DFT results

## orthorhombic RbC₂N₂I₃ (Pmmn, No. 59)
PBEsol results
unit-cell edge length a: 6.941 Å
lattice constant b: 15.91 Å
cell parameter along the c axis: 4.388 Å
mass per unit volume: 3.551 g cm⁻³
mean nearest-neighbour distance: 1.864 Å

## Ta2CoRu5 (I4/mmm), at 1.5 GPa
r²SCAN results
unit-cell edge length a: 5.419 Å
cell parameter along the c axis: 7.644 Å
mass per unit volume: 13.71 g cm⁻³
mean nearest-neighbour distance: 2.706 Å
distance from ruthenium to the closest atom in its first coordination shell: 2.706 Å
first-shell Ru bond distance (max.): 2.709 Å

## orthorhombic V₅Si (Cmmm, No. 65), at a pressure of 1.5 GPa
r²SCAN results
unit-cell edge length a: 4.065 Å
lattice constant b: 12.25 Å
cell parameter along the c axis: 3.114 Å
mass per unit volume: 6.057 g cm⁻³
mean nearest-neighbour distance: 2.530 Å
distance from vanadium to the closest atom in its first coordination shell: 2.498 Å

## TaMo4 (I4/m), +2.4% biaxial strain in the (001) plane
r²SCAN results
unit-cell edge length a: 7.276 Å
cell parameter along the c axis: 3.130 Å
mass per unit volume: 11.32 g cm⁻³
mean nearest-neighbour distance: 2.768 Å
distance from molybdenum to the closest atom in its first coordination shell: 2.759 Å
first-shell Mo bond distance (max.): 2.807 Å

## orthorhombic CdHg₃Te₄ (Pmm2, No. 25)
r²SCAN results
unit-cell edge length a: 4.648 Å
lattice constant b: 9.290 Å
cell parameter along the c axis: 6.566 Å
mass per unit volume: 7.172 g cm⁻³
mean nearest-neighbour distance: 2.842 Å

## orthorhombic AlGe (Cmc2₁, No. 36)
r²SCAN results
unit-cell edge length a: 3.007 Å
lattice constant b: 7.941 Å
cell parameter along the c axis: 7.232 Å
mass per unit volume: 3.832 g cm⁻³
mean nearest-neighbour distance: 2.484 Å

## orthorhombic CsRbLi₂I₄ (Imm2, No. 44), +2% equibiaxial strain in (100)
r²SCAN results
unit-cell edge length a: 4.648 Å
lattice constant b: 8.448 Å
cell parameter along the c axis: 17.42 Å
mass per unit volume: 3.593 g cm⁻³
mean nearest-neighbour distance: 3.042 Å
distance from cesium to the closest atom in its first coordination shell: 3.836 Å

## CaNi3ZnAl (P2/m)
r²SCAN results
unit-cell edge length a: 4.957 Å
lattice constant b: 3.952 Å
cell parameter along the c axis: 5.111 Å
mass per unit volume: 5.792 g cm⁻³
mean nearest-neighbour distance: 2.524 Å
conventional unit cell angle β: 117.9 deg

## orthorhombic TiMoAl₂ (Imm2, No. 44)
r²SCAN results
unit-cell edge length a: 3.507 Å
lattice constant b: 4.187 Å
cell parameter along the c axis: 8.447 Å
mass per unit volume: 5.296 g cm⁻³
mean nearest-neighbour distance: 2.710 Å

## tetragonal Mg₃Zn₂Se₅ (I-4m2, No. 119), +2% uniaxial strain parallel to [110]
r²SCAN results
unit-cell edge length a: 4.139 Å
cell parameter along the c axis: 29.10 Å
mass per unit volume: 3.988 g cm⁻³
mean nearest-neighbour distance: 2.522 Å
distance from selenium to the closest atom in its first coordination shell: 2.477 Å
first-shell Se bond distance (max.): 2.567 Å

## L12 TiIr₃
r²SCAN results
unit-cell edge length a: 3.857 Å
mass per unit volume: 18.07 g cm⁻³
mean nearest-neighbour distance: 2.727 Å
average distance between Ti and its 12 nearest neighbours: 2.728 Å
experimental value: a = 3.845 Å (diffraction)

## monoclinic Pt₆CdAg₃ (Pm, No. 6), +0.75% equibiaxial strain in (010)
r²SCAN results
unit-cell edge length a: 4.868 Å
lattice constant b: 2.793 Å
cell parameter along the c axis: 11.98 Å
mass per unit volume: 16.52 g cm⁻³
mean nearest-neighbour distance: 2.793 Å
distance from cadmium to the closest atom in its first coordination shell: 2.793 Å

## fluorite-type PtSn₂
r²SCAN results
unit-cell edge length a: 6.488 Å
mass per unit volume: 10.52 g cm⁻³
mean nearest-neighbour distance: 2.809 Å
average distance between Pt and its 8 nearest neighbours: 2.809 Å
experimental value: a = 6.425 Å (fluorite type)

## NiSiP2 (P-4m2)
r²SCAN results
unit-cell edge length a: 3.482 Å
cell parameter along the c axis: 5.508 Å
mass per unit volume: 3.698 g cm⁻³
mean nearest-neighbour distance: 2.205 Å

## orthorhombic Hf₃TaC₄ (Pmmm, No. 47)
r²SCAN results
unit-cell edge length a: 3.245 Å
lattice constant b: 4.585 Å
cell parameter along the c axis: 6.498 Å
mass per unit volume: 13.13 g cm⁻³
mean nearest-neighbour distance: 2.280 Å

## trigonal Ca₂In₂S₅ (P-3m1, No. 164), +0.8% equibiaxial strain in (0001)
HSE06+D3 results
unit-cell edge length a: 4.048 Å
cell parameter along the c axis: 16.16 Å
mass per unit volume: 3.404 g cm⁻³
mean nearest-neighbour distance: 2.549 Å
distance from indium to the closest atom in its first coordination shell: 2.362 Å
first-shell In bond distance (max.): 2.547 Å